Calculated properties

| Crystal | Space group | System | Method | Remark | Calculated energy gap [eV] | experiment |
|---|---|---|---|---|---|---|
| ordered PuSe0.25S0.75 | Pm-3m | - | DFT-PBEsol | - | 0.00 | - |
| cadmium diiodide | P-3m1 | - | HSE03 | - | 3.09 | CdI2 (P63mc): band gap 3.47 eV (an indirect gap, at an unstated temperature, from the absorption edge) |
| ordered Ba0.5Ca0.5Te | R-3m | - | vdW-DF | - | 1.89 | - |
| K2NaNbSe4 | I-42m | - | DFT-HSE06 | - | 2.39 | - |
| MgHfNiZn | F-43m | (110) surface, 6.7 Å thick film | HISS+SOC | - | 0.00 | - |
| KRb3Li4Te4 | I4mm | - | DFT-HSE06 | - | 3.11 | - |
| HgBiAs | R3m | (11-20) surface, 8.0 Å thick film | HSE12s+SOC | - | 0.75 | - |
| YIrO4 | P21/c | (001) surface, 7.2 Å film | DFT-HSE06 | - | 0.77 | - |
| As2OSe2 | C2/m | - | DSH | - | 1.40 | - |
| lanthanum sesquioxide | Pnma | - | DFT-HSE06 | - | 3.88 | La2O3 (P-3m1): band gap 5.5 eV |
| Y2Cu8AlGa3 | P-4m2 | - | DFT (LDA) | - | 0.00 | - |
| MoCr | Fd-3m | - | HSE12s | - | 0.00 | - |
| lutetium orthoaluminate | Pm-3m | - | DFT-HSE06 | - | 4.67 | - |
| Pt6Ni5Zn | Immm | (001) surface, 17.2 Å thick film | DFT-PBEsol | - | 0.00 | - |
| GaAl4P2As3 | Imm2 | - | DFT-r2SCAN | - | 1.75 | - |
| Fe2MoMn | Immm | - | GAM | doubtful | 0.00 | - |
| Li4SrBi2 | C2/m | - | DFT-HSE06 | - | 0.95 | - |
| PdNiP | - | (100)-oriented slab, ≈14-Å-thick layer with the outermost Ni substituted by Mn, indices in the ordered crystal's lattice basis | DFT-HSE06 | - | 0.00 | - |
| CaHgGe | P4/nmm | - | DFT-HSE06 | - | 0.00 | - |
| URuB4 | Cmmm | (010) surface, 9.3 Å thick film | DFT-PBEsol | - | 0.00 | - |
| NiIn6 | P4/mmm | - | DFT-PBEsol | - | 0.00 | - |
| Y2ScCu3 | P4/mmm | (110) surface, 9.5 Å film | HISS | - | 0.00 | - |
| Sr2NiCuP2 | P-6m2 | - | DFT-HSE06 | - | 0.00 | - |
| LaRu2NiGa4 | R-3m | (10-10) surface, 6.0 Å film | DFT-r2SCAN | - | 0.00 | - |